Computed values

When C₅H₅NTe₃ [P1̄, #2] (+2.4% biaxial strain in the (001) plane) is calculated with rVV10, the total energy per atom referenced to zero strain is 0.809 meV/atom and the average in-plane stress (tensile positive) is 0.205 GPa. When La₃CuZrS₇ [P6₃, #173] (-1.2% biaxial strain in the (10-10) plane) is calculated with HSE06, the cell length c is 6.590 Å, the mass density is 4.651 g/cm³, the nearest-neighbor distance averaged over all atoms is 2.461 Å, the smallest first-neighbour distance of zirconium is 2.391 Å, the maximum distance from Zr to its first-shell neighbors is 2.445 Å and the ε_zz (z normal to the (101̄0) plane) is 1.216 %. When MnAu₃Cd [P2₁/m, #11] is calculated with r2SCAN+rVV10, the magnetization M is 0.87 μB per atom. When Zr3B2 [P4/mbm] is calculated with PET-OMat-S (machine-learned potential), the V/N is 15.2 Å³/atom. We ran EAM (force field) on Al and found that its V/N is 16.4 Å³/atom. In the lab, it shows a volume of 16.60 Å³/atom (diffraction). We ran r2SCAN on CrCu₃ [Pmmn, #59] (+1% biaxial strain in the (001) plane) and found that its computed E_gap is 0.00 eV. We ran PBEsol on Li₂Cu₂CrTe₄ [C2/m, #12] and found that its N(E) within ~0.2 eV of E_F is 0.337 states/eV per atom, its spin polarisation of the electronic states near the Fermi level is 22.42 % and its largest atomic spin magnetic moment is 3.008 μB. We ran PBEsol on Mn2FeRh2CoAl2 [P-4m2] and found that its bulk modulus is 206 GPa. When AgMnO2 [P-1] is calculated with PBEsol, the V/N is 12.1 Å³/atom. When ZnGaAlS₄ [I4̄, #82] (at 0.5 GPa) is calculated with optB88-vdW, the orientationally averaged effective hole mass (harmonic average) is 0.533 mₑ. We ran r2SCAN on MgZr₂Pt₄Zn [R3m, #160] (R3m order with 25% unlike pairs) and found that its V/N is 17.1 Å³/atom. When Pd₄Cd₃Al [I4/mmm, #139] is calculated with r2SCAN+rVV10, the ΔH_f is -0.55 eV/atom. When zinc-blende CaAs is calculated with MS-PBEl, the N(E) within ~0.2 eV of E_F is 3.778 states/eV per atom, the mean magnitude of the group velocity on the Fermi surface is 0.798 10⁵ m/s and the structural energy difference relative to the P6̄2m form is 898.0 meV/atom. When C18H15NO2 [P21] (at 1.5 GPa) is calculated with rVV10, the computed E_gap is 2.89 eV. When Ba2ZrTiO6 [P4/mmm] is calculated with PBEsol, the V/N is 13.6 Å³/atom. When FrCrTe₂ [R3̄m, #166] is calculated with HSE06, the second-order elastic constant C44 is 20.43 GPa, the largest atomic spin magnetic moment is 3.539 μB, the Poisson's ratio (Voigt–Reuss–Hill average) is 0.239, the longitudinal wave velocity of the polycrystalline aggregate is 3.029 km s⁻¹, the speed of sound (shear waves, polycrystal) is 1.773 km s⁻¹ and the θ_D from the mean sound velocity is 181.4 K.